PBEsol predicts that CoMnCaBaO5 [I4/mmm] (-1% uniaxial deformation along [001]) has a theoretical band gap of 0.00 eV. HSE06 predicts that cubic double perovskite strontium aluminum niobate (+3.6% uniaxial deformation along [111]) has a theoretical band gap of 4.45 eV. r²SCAN+D3(BJ) gives Zr3S4Te2 [P3m1] (at 4.5 gigapascals) a theoretical band gap of 0.00 eV. HSE06 predicts that Au3Ti [Pm-3m] has a theoretical band gap of 0.00 eV. LDA gives NbAg3SeTe3 [R3m] (Cm ordering, 50% unlike pairs) a theoretical band gap of 0.99 eV. DD-PBE0 predicts that Sr2TeCl2 [R-3m] (at the lattice parameters of Sr2TeBr2) has a theoretical band gap of 4.75 eV. CAM-B3LYP predicts that Cu2ScInO4 [R-3m] has a theoretical band gap of 5.16 eV. HSE06 gives Sc3AlN4 [P2/m] (+1.5% biaxial strain in the (100) plane) a theoretical band gap of 1.25 eV. HSEsol gives iridium monoboride (IrB) [Cmcm] (+1.5% isotropic strain within the (010) plane) a theoretical band gap of 0.00 eV. HSE06 predicts that AlGaY4N6 [C2/m] (at the lattice parameters of Y4GaScN6) has a theoretical band gap of 1.93 eV. r2SCAN gives SiTe2 [Pa-3] (+1.6% uniaxial strain along [111], other dimensions held) a theoretical band gap of 0.00 eV. PBEsol gives MnLaSiN [P4/nmm] (-2.4% uniaxial deformation along [001]) a theoretical band gap of 0.00 eV. SOGGA predicts that Al5Ag6Ti [Cmmm] (+1% isotropic strain within the (001) plane) has a theoretical band gap of 0.00 eV. HISS+SOC gives C7H4F2Se [P21/m] (at 1 gigapascals) a theoretical band gap of 1.87 eV. HSE06 predicts that iridium triiodide (IrI3) [R-3] has a theoretical band gap of 2.31 eV. In the lab, IrI3 (C2/m) shows a band gap of 1.49 eV (powder, 295 K, diffuse reflectance). r²SCANh gives sulfuric anhydride (SO3) [Cmcm] a theoretical band gap of 5.13 eV. EV93 gives Ir3Ba2O8 [C2/m] (-1.2% isotropic strain within the (001) plane) a theoretical band gap of 0.00 eV. WC gives GaAlAu2Ti2 [P-4m2] a theoretical band gap of 0.69 eV. PBEsol+DMFT predicts that Mo4WNb3 [P4/mmm] has a theoretical band gap of 0.00 eV. r²SCAN+D3(BJ) predicts that Zr2Hf2S5Te3 [Pm] (uniaxial ε_[001] = -3.6%, ε⊥ = 0) has a theoretical band gap of 0.00 eV. DD-RSH-CAM predicts that Hg2SiS4 [I-42m] has a theoretical band gap of 2.37 eV. GW (G0W0 from HSE06) gives niobia (Nb2O5) [P-1] a theoretical band gap of 4.64 eV. Measurements on Nb2O5 (phase not stated) find a band gap of 3.4 eV (n-type). GW (G0W0 from r²SCAN) predicts that gallium antimonate (GaSbO4) [C2/m] ([010], [001] shear strain component = +2.25%) has a theoretical band gap of 3.73 eV. HSE06 predicts that Pd4W [R-3m] has a theoretical band gap of 0.00 eV. r²SCANh predicts that C4H6N6Se3 [C2/c] has a theoretical band gap of 2.05 eV. HISS predicts that magnesium fluorotitanate (MgTiF6) [R-3] has a theoretical band gap of 8.04 eV. BEEF-vdW predicts that Ru4MoTi5 [P4/mmm] ([001], [110] shear strain component = +3%) has a theoretical band gap of 0.00 eV. HISS predicts that SrEu4Mg [P4/mmm] has a theoretical band gap of 0.00 eV. r2SCAN gives YKCs2Br6 [P4/mmm] (P4/mmm ordering, 33% unlike pairs) a theoretical band gap of 2.71 eV. evGW@r²SCAN predicts that ZnHg3STe3 [R3m] ([11-20], [0001] shear strain component = +1.8%) has a theoretical band gap of 0.37 eV. PBE0 gives Al2InScN4 [P3m1] (-2% uniaxial deformation along [0001]) a theoretical band gap of 3.70 eV. HSE06 gives Sr2Pt4AgSb3 [P-4m2] a theoretical band gap of 0.00 eV.